DFT results

Task: estimate the r2SCAN+U+rVV10 result for perovskite SmVO3.
Answer: ΔH_f -3.28 eV per atom

Q: What does DFT-HSE06 give for FeIn17Mo3O36 (P1)?
A: The calculated bandgap is 3.28 eV.

Q: What does DFT-HSE06 give for ZrTiInN (P-3m1)?
A: The largest site-resolved magnetic moment is 0.10 Bohr magnetons and the magnetic polarization J is 0.03 T.

Q: What does r2SCAN+U give for Mo31PO48 (R3)?
A: The ΔH_f is -1.90 eV per atom.

Q: What does DFT-r2SCAN give for LaGd3Ta12O36 (Cm)?
A: The average volume per atom is 12.7 Å^3/atom.

Task: estimate the DFT-PBEsol result for the Sc3SnB (310) surface (Pm-3m).
Answer: workfunction 3.38 eV

Q: What does DFT-r2SCAN give for Sc16OsW15N48 (P1)?
A: The modulus of elasticity in shear is 77 GPa and the Young's modulus E is 204 GPa.

Q: What does DFT-r2SCAN give for the Er2Zr3Sn4 (11-3) surface (P21/c)?
A: The workfunction is 3.77 eV.

Task: estimate the DFT-r2SCAN result for the Th2CN (110) surface (P4/mmm).
Answer: workfunction 1.76 eV

Task: estimate the DFT-r2SCAN result for H_i in YZr2N3 (I4/mmm).
Answer: binding energy for single-H insertion -1.00 eV, ΔV_rel(H_i) 3.2 Å^3 and ΔM_tot of the cell on adding one H atom 0.00 Bohr magnetons

Q: What does DFT-PBEsol give for geikielite (MgTiO3) (R-3)?
A: The average volume per atom is 10.2 Å^3/atom.
As measured, it has a volume of 10.25 Å³/atom (diffraction).

Q: What does r2SCAN+U give for LiCrSi2O6 pyroxene (C2/c) (remark: the magnetic order is undecided)?
A: The largest site-resolved magnetic moment is 2.40 Bohr magnetons, the magnetic polarization J is 0.00 T and the energy by which FM order is favored over the best competing order is 0.0 meV per magnetic atom.
Experiment gives LiCrSi2O6 (monoclinic pyroxene, low-temperature, P21/c) an ordered moment of 2.06 μB (powder, for Cr, neutron diffraction).

Q: What does G0W0 with spin-orbit coupling give for AgInSiSe4 (I-4)?
A: The calculated bandgap is 2.46 eV.

Q: What does the study of a defect (r2SCAN, against HSE06's band edges) give for interstitial Mg in ZrSiO4 (I41/amd)?
A: The energy of formation of the defect with the Fermi energy at the gap centre, in the growth limit that favours it is 0.96 eV and the formation energy of the interstitial with the Fermi level at midgap, referenced to the pure element is -0.52 eV.

Q: What does DFT-r2SCAN give for sulvanite-type Cu3TaTe4?
A: The average volume per atom is 26.5 Å^3/atom.

Q: What does DFT-r2SCAN give for LaB2C (R-3m)?
A: The elongation of the crystal's equilibrium form is 1, the particle flatness (Wulff model) is 1.08, the area fraction of the dominant facet family in the Wulff shape is 46 %, the ⟨γ⟩_Wulff is 1.26 J/m^2, the 5 nm particle formation energy is -0.389 eV per atom and the equilibrium morphology sphericity is 0.93.

Q: What does DFT-r2SCAN give for Sc2RuAl3 (P63/mmc) (remark: the magnetic order is undecided)?
A: The magnetic moment per atom is 0.08 μB per atom.

Task: estimate the r2SCAN, against HSE06's band edges result for Sr on La's site in LaAg5F8 (I-4m2).
Answer: acceptor ionisation energy (E_A − E_V) 0.16 eV and depth of the defect's deepest level from the nearer band edge 0.16 eV

Task: estimate the DFT-r2SCAN result for HfSn2O6 (Pbcn).
Answer: modulus of elasticity in shear 90 GPa and Young's modulus E 234 GPa

Q: What does r2SCAN+rVV10 give for NdAsO4 (I41/amd)?
A: The average volume per atom is 14.2 Å^3/atom.

Q: What does r2SCAN+rVV10 give for PdPt2Sb2 (R-3m)?
A: The modulus of elasticity in shear is 34 GPa and the Young's modulus E is 94 GPa.

Task: estimate the r2SCAN+rVV10 result for the half-Heusler ScPdBi (100) surface (remark: may be polar).
Answer: surface formation energy 1.40 J/m^2

Task: estimate the DFT-r2SCAN result for LaRhSn (P-62m).
Answer: ρ 8.66 g/cc, energy relative to competing phases -58 meV per atom, crystal binding energy relative to isolated atoms 5.13 eV per atom and total density of states (TDOS) at E_F 0.82 per eV per atom

Q: What does RPBE give for the CaCu2Sn2 (112) surface (P4/nmm) (slab: large)?
A: The RPBE adsorption energy of H is -0.268 eV, the RPBE-calculated adsorption energy E_ads for CO is -0.70 eV and the RPBE adsorption energy difference ΔE_H − ΔE_CO is 0.43 eV.